DFT results

half-Heusler MnPdSb [F-43m] was studied in r²SCAN, where its formation enthalpy equals -0.48 eV/atom.

Ir1 La4 Sb1 Se2 [I4/mmm] was studied in GGA-PBE, where its formation enthalpy equals -1.42 eV/atom.

Fe1 O4 Ta1 [C2/m] was studied in r²SCAN+U, where its spin polarisation of the current along its most favourable direction equals 0.0 %, its max. AM spin splitting equals 0.00 eV and its average AM spin splitting equals 0.000 eV.

Within HSE, LuScO3 [R3c] is found to have a calculated VBM–CBM gap of 6.31 eV.

Within r²SCAN+U, F9 Mg1 Ni2 [P1] is found to have a formation enthalpy of -2.15 eV/atom.

Within r²SCAN+D3, H2 Mg1 O2 [P41212] is found to have a magnetic moment of 0.00 μB/atom.

Within r²SCAN+rVV10, TaTe2Br6 [P-1] is found to have a mean atomic volume of 32.6 A^3/atom. As measured, TaTe2Br6 (P-1) has a volume of 32.77 Å³/atom (diffraction).

Within r²SCAN+rVV10, Cl2 H4 O2 Si2 [P1] is found to have a mean atomic volume of 15.2 A^3/atom.

Within r²SCAN, As1 Ni1 U1 [P63/mmc] is found to have a maximum local moment m_max of 2.49 μB, a net magnetization of 0.54 T, a magnitude of the spin polarisation P at the Fermi energy of 36 % and an E(lowest non-FM order) − E(FM) of 20 meV per magnetic atom.

Ag2PS3 [P-1] was studied in HSE, where its calculated minimum direct band gap equals 2.98 eV.

Ba1 O9 Si3 Ti1 [P-6c2] was studied in G₀W₀@r²SCAN, where its calculated direct–fundamental quasiparticle gap difference (G₀W₀, electron–hole interaction neglected) equals 0.03 eV.

Al1 Cu3 [I4/mmm] was studied in r²SCAN, where its formation enthalpy equals -0.20 eV/atom. When Al1 Cu3 (phase not stated) is measured, the formation enthalpy is -16.8 kcal/mol (298 K).

Ca1 Cd2 P2 [P-3m1] was studied in HSE, where its mean atomic volume equals 22.5 A^3/atom. Experiment gives it a volume of 22.28 Å³/atom (diffraction).

Ba3 Bi1 O1 [Pm-3m] was studied in GGA-PBE, where its formation enthalpy equals -1.49 eV/atom.

Ag1 F3 Mn1 [R-3c] was studied in r²SCAN+U, where its mean atomic volume equals 13.5 A^3/atom.

Within r²SCAN+rVV10, Au3 Cs2 H1 P2 [R-3m] is found to have a mean atomic volume of 27.8 A^3/atom.

C2H7As [Cmc21] was studied in r²SCAN+D4, where its lattice energy equals 30.3 kJ/mol.

Within r²SCAN+U, Ni5 O12 W2 [P-31m] is found to have a mean atomic volume of 10.5 A^3/atom.

Within r²SCAN+rVV10, K2 Ni1 O2 [Immm] (spin-restricted) is found to have a formation enthalpy of -1.29 eV/atom.

Within r²SCAN, B4 Eu1 Re4 [P42212] is found to have a formation enthalpy of -0.34 eV/atom.

Within GGA-PBE, scheelite-type KTcO4 is found to have a mean atomic volume of 18.3 A^3/atom. Measurements on it find a volume of 16.99 Å³/atom (diffraction).

Be1 Ge1 Ti1 [I4/mmm] was studied in r²SCAN, where its magnetic moment equals 0.00 μB/atom.

Al2 N3 Sc1 [Cmc21] was studied in HSE, where its formation enthalpy equals -1.58 eV/atom.

Within r²SCANh, zircon-type LuAsO4 is found to have a mean atomic volume of 12.5 A^3/atom. Experimentally, LuAsO4 (I41/amd) has a volume of 12.53 Å³/atom (diffraction).

Within r²SCAN, C2 Ca1 Mg1 O6 [R32] is found to have a mean atomic volume of 10.9 A^3/atom. Experimentally, C2 Ca1 Mg1 O6 (R-3) has a volume of 10.71 Å³/atom (diffraction).

Within r²SCAN, Al1 As2 Li1 Mn1 [P-4m2] is found to have a mean atomic volume of 20.2 A^3/atom.

F6 Fe1 Si1 [P-1] was studied in r²SCAN+U, where its volumetric mass density equals 3.59 g/cm^3 and its energy above the convex hull of competing phases equals -34 meV/atom.

Within r²SCAN+rVV10, Cl1 La1 [R-3m] (remark: the magnetic order is undecided) is found to have a magnetic moment of 0.47 μB/atom.

Within GGA-PBEsol, CdI2-type PtO2 (compare: structure) is found to have a V0 (PBEsol) of 12.60 A^3/atom and a PBEsol formation energy of -0.536 eV/atom. Experiment gives PtO2 (phase not stated) a formation enthalpy of -0.464 eV/atom (298 K).

Within GGA-PBE, Cs2MgPb4 [Cmc21] is found to have a volumetric mass density of 5.41 g/cm^3, an energy above the convex hull of competing phases of 26 meV/atom and a cohesive energy of 2.27 eV/atom.

Within r²SCAN+rVV10, γ-InSe is found to have a modulus of rigidity (G) of 15 GPa and a tensile modulus of 39 GPa.

Within r²SCAN+rVV10, Fe3 Mg4 O7 [R3] is found to have a formation enthalpy of -2.28 eV/atom.